At the r2SCAN level, Ba2HfNbTe6 in P3 shows a cell volume per atom of 34.6 Å³/atom. At the r2SCAN level, tetragonal Co<sub>2</sub>Mg<sub>3</sub>H<sub>12</sub> in P-4m2, #115 shows a G of 44 GPa and a Young's modulus E of 107 GPa. At the r2SCAN+rVV10 level, Ni2Sc2Te5 in C2/m shows a ρ of 5.98 g cm⁻³, a ΔE vs. competing phases of 141 meV/atom, a cohesive energy per atom of 4.17 eV/atom and a total DOS at the Fermi energy of 0.60 per eV per atom. According to r2SCAN, tetragonal Al<sub>2</sub>MgO<sub>4</sub> in I-42m, #121 has a ρ of 2.83 g cm⁻³ and a cohesive energy per atom of 5.96 eV/atom. Experiment gives Al2MgO4 (Fd-3m) a cohesive energy of 6.101 eV per atom. Experiment gives Al2MgO4 (spinel, Fd-3m) a density of 3.55 g/cm³. According to r2SCAN+rVV10, the (10-10) surface of K3As in P63/mmc (another cut) (remark: may be polar) has a surface energy of 0.46 J m⁻². At the r2SCAN level, perovskite GaYO<sub>3</sub> (100) in Pnma, #62 shows an ionisation energy of 6.48 eV. According to r2SCAN+U+rVV10, orthorhombic SnMnZn<sub>2</sub>O<sub>6</sub> in P222<sub>1</sub>, #17 has a largest local moment of 2.67 μB, a magnetization of 0.00 T and an energy of the lowest non-ferromagnetic order relative to the ferromagnetic state of -2 meV per magnetic atom. According to HSE06, rhombohedral FeDyO<sub>3</sub> in R3c, #161 (remark: 4f levels left out) has a computed min. direct gap of 4.03 eV. In the lab, FeDyO3 (Pnma) shows a band gap of 2.1 eV (nanostructure). At the r2SCAN level, orthorhombic GeS<sub>3</sub> in Pna2<sub>1</sub>, #33 shows a cell volume per atom of 25.8 Å³/atom. According to r2SCAN+U, monoclinic NiCu<sub>2</sub>O<sub>3</sub> in C2, #5 has a computed VBM–CBM gap of 0.52 eV. At the r2SCAN+rVV10 level, trigonal Au<sub>3</sub>KTe<sub>2</sub> in P-3m1, #164 shows a bulk modulus K of 20 GPa. At the PBEsol level, hexagonal GaFe<sub>2</sub>Ti<sub>2</sub>C<sub>3</sub> (10-12) in P6<sub>3</sub>/mmc, #194 (spin-restricted) shows a work function φ of 4.21 eV. According to r2SCAN, Gd2Mg2O5 in Pnma has a largest local moment of 6.84 μB, a magnetization of 0.00 T and an energy of the lowest non-ferromagnetic order relative to the ferromagnetic state of -2 meV per magnetic atom. At the r2SCAN level, BaRu2O6 in P-31m shows a largest local moment of 1.38 μB, a magnetization of 0.00 T and an energy of the lowest non-ferromagnetic order relative to the ferromagnetic state of -254 meV per magnetic atom. At the r2SCAN+U+rVV10 level, SnVO2 in P21/c shows a heat of formation of -1.88 eV/atom. At the r2SCAN level, orthorhombic Nb<sub>5</sub>B<sub>3</sub> in Pmc2<sub>1</sub>, #26 shows a ρ of 7.90 g cm⁻³, a ΔE vs. competing phases of 18 meV/atom, a cohesive energy per atom of 6.99 eV/atom and a total DOS at the Fermi energy of 0.34 per eV per atom. According to r2SCAN+rVV10, rhombohedral HfSc<sub>2</sub>MnSe<sub>6</sub> in R-3, #148 has a heat of formation of -1.63 eV/atom. According to r2SCAN+rVV10, orthorhombic SrBr<sub>2</sub>Cl<sub>4</sub> in Cmce, #64 has a bulk modulus K of 24 GPa. At the r2SCAN+U level, monoclinic CrP<sub>2</sub>O<sub>7</sub> in P2<sub>1</sub>, #4 shows a largest local moment of 1.76 μB, a magnetization of 0.19 T and an energy of the lowest non-ferromagnetic order relative to the ferromagnetic state of 4 meV per magnetic atom. At the r2SCAN+rVV10 level, orthorhombic SnIn<sub>2</sub>ZnO<sub>6</sub> in Pna2<sub>1</sub>, #33 shows a cell volume per atom of 12.3 Å³/atom. According to r2SCAN, NiP in Cmc21 has a magnetization M of 0.00 μ_B/atom. At the r2SCAN level, monoclinic Al<sub>3</sub>InN<sub>4</sub> in P2<sub>1</sub>, #4 shows a heat of formation of -1.23 eV/atom. According to r2SCAN+rVV10, Ni3CuGaGe3 in Pm has a G of 57.3 GPa and a Young's modulus E of 151 GPa. At the r2SCAN+DMFT at 600 K with a fixed double counting, paramagnetic level, trigonal Fe<sub>7</sub>Nb<sub>2</sub>Ti<sub>3</sub> in P-3m1, #164 (double counting: fixed, bands: r2scan, kelvin: 600) shows a DMFT spectral gap in the paramagnetic state of 0.0 eV, a largest long-time local moment (z component, paramagnetic DMFT) of 0.63 μB and a maximum DMFT instantaneous local moment √⟨m_z²⟩ of 1.91 μB. According to r2SCANh, orthorhombic WInN<sub>3</sub> in Cmme, #67 has a cell volume per atom of 19.4 Å³/atom. According to r2SCAN, tetragonal Ga<sub>2</sub>CuAsSe<sub>2</sub> in I-4m2, #119 has a magnetization M of 0.00 μ_B/atom. According to r2SCAN+U+rVV10, orthorhombic V<sub>3</sub>BiO<sub>6</sub> in P2<sub>1</sub>2<sub>1</sub>2<sub>1</sub>, #19 has a cell volume per atom of 11.3 Å³/atom. At the r2SCAN+rVV10 level, orthorhombic MnOF in Pmmn, #59 (remark: the magnetic order is undecided) shows a magnetization M of 0.00 μ_B/atom. According to r2SCAN+rVV10, rhombohedral Sb2Te3 in R-3m (no spin) has a heat of formation of -0.13 eV/atom. In the lab, Sb2Te3 (R-3m) shows a formation enthalpy of -0.1224 eV/atom (powder, 298 K, EMF with glycerol electrolyte). According to HSE06, K8SrCaW4ReO20(AsO4) in P1 (no spin) has a heat of formation of -2.20 eV/atom. According to r2SCAN, orthorhombic CrTiSi<sub>2</sub> in Cmce, #64 has a magnetization M of 0.00 μ_B/atom. At the r2SCAN level, Fe2Ni3Si3 in Cmcm shows a ΔE vs. competing phases of 27 meV/atom and a total DOS at the Fermi energy of 0.33 per eV per atom.